1. MnP, (100) film, about 8 Å thick: LDA (VWN) net spin moment 0.9 μB per atom
2. VGeO$_{4}$ (space group No. 65), (010) facet, 6.4 Å film: GGA-PBE net spin moment 0.2 μB per atom
3. CrAu$_{4}$ (space group No. 87): GGA-PBE net spin moment 0.8 μB per atom
4. Co$_{2}$PtNi$_{2}$ (space group No. 160), (11$\bar{2}$0) facet, 5.1 Å film: GGA-PBEsol net spin moment 1.1 μB per atom
5. H$_{4}$FeMnO$_{4}$ (space group No. 10), free-standing 2D crystal, 1 layer: HSE (remark: not the ground state) net spin moment 0.9 μB per atom
6. BaSr$_{2}$CdFe$_{2}$O$_{6}$ (space group No. 8): vdW-DF-cx net spin moment 0.5 μB per atom
7. CsCl-type GdCd (space group No. 221): r²SCAN net spin moment 3.9 μB per atom
8. Ti3Cr2N5 (space group C2/m): TPSS net spin moment 0.4 μB per atom
9. CdCl2-type NiCl$_{2}$, free-standing 2D crystal, 3 layers: PBE+D2 net spin moment 0.7 μB per atom
10. CoFe (space group Cmmm), (100) surface, 8.3 Å film: WC net spin moment 2.2 μB per atom
11. Fe$_{5}$PtNi$_{4}$ (space group No. 47): AM05 net spin moment 1.6 μB per atom
12. CsVBr$_{3}$ (space group No. 194), (11$\bar{2}$0) facet, 7.5 Å film: GGA-PBEsol (remark: not the ground state) net spin moment 0.6 μB per atom
13. FeCoO$_{4}$ (space group No. 10), free-standing 2D crystal, 1 layer: optB88-vdW net spin moment 0.5 μB per atom
14. Ca$_{2}$ZnCoSi$_{4}$O$_{12}$ (space group No. 5): GGA-PBEsol net spin moment 0.1 μB per atom
15. VAsBr (space group No. 156), free-standing 2D crystal, 3 layers: PBE+D3(BJ) net spin moment 0.2 μB per atom
16. RuCoSi$_{2}$ (space group No. 4), (100) facet, 4.6 Å film: GGA-PBEsol net spin moment 0.0 μB per atom
17. MnAs (space group No. 62), (001) facet, 8.9 Å film: GGA-PBEsol net spin moment 1.0 μB per atom
18. RbMnSb (space group No. 129), (100) facet, 6.9 Å film: GGA-PBEsol (remark: not the ground state) net spin moment 1.0 μB per atom
19. CoAl, (110) surface slab, about 8 Å thick, with Fe for the outermost Al: GGA-PBEsol net spin moment 1.2 μB per atom
20. Co$_{5}$NiCu$_{2}$ (space group No. 10): GGA-PBEsol net spin moment 1.1 μB per atom
21. NiFe (space group No. 12), (100) facet, 12.2 Å film: GGA-PBEsol net spin moment 1.6 μB per atom
22. YMnSi (space group No. 129), (100) facet, 7.8 Å film: GGA-PBEsol net spin moment 0.6 μB per atom
23. HfNi$_{4}$As$_{2}$, (001) surface slab, about 8 Å thick (on the ordered crystal's own axes), with Co for the outermost Ni: GGA-PBE net spin moment 0.4 μB per atom
24. 1T-CrTe$_{2}$ (space group No. 164): DFT-LDA net spin moment 0.8 μB per atom [measured: saturation moment per atom = 0.5667 μB]
25. Fe$_{2}$CoNi (space group No. 8), (010) facet, 5.0 Å film: DFT-LDA net spin moment 2.0 μB per atom
26. MgMn$_{6}$Al$_{3}$As$_{3}$ (space group No. 187): LAK net spin moment 1.1 μB per atom
27. wurtzite-stannite Cu$_{2}$MnSiS$_{4}$: HSEsol net spin moment 0.6 μB per atom
28. NiCu (space group No. 221), (110) facet, 6.0 Å film: GGA-PBE net spin moment 0.2 μB per atom
29. CrNbO$_{4}$ (space group No. 119): GGA-PBEsol net spin moment 0.5 μB per atom
30. Mn$_{3}$Sn (space group No. 194), (0001) facet, 8.5 Å film: PW91 net spin moment 1.7 μB per atom
31. Ra, (110) surface slab, about 11 Å thick, with Mo for the outermost Ra: r²SCAN net spin moment 3.3 μB per atom
32. Co2ICl3, sheet: optB86b-vdW net spin moment 1.0 μB per atom